DFT results

Q: What does SCAN give for YAu₃ [No. 59]?
A: The cell volume per atom is 19 Å^3/atom.

Task: estimate the vdW-DF3-opt2 result for L12 YPt₃.
Answer: cell volume per atom 17 Å^3/atom
When it is measured, the volume is 16.93 Å³/atom (diffraction).

Q: What does HSE06 hybrid DFT give for Ba9SrTi10O30 [P4]?
A: The cell volume per atom is 13 Å^3/atom.

Q: What does PBE+U give for SmBiW₂O₉ [No. 62]?
A: The cell volume per atom is 15 Å^3/atom.
In the lab, SmBiW2O9 (Pnma) shows a volume of 14.09 Å³/atom (293 K, diffraction).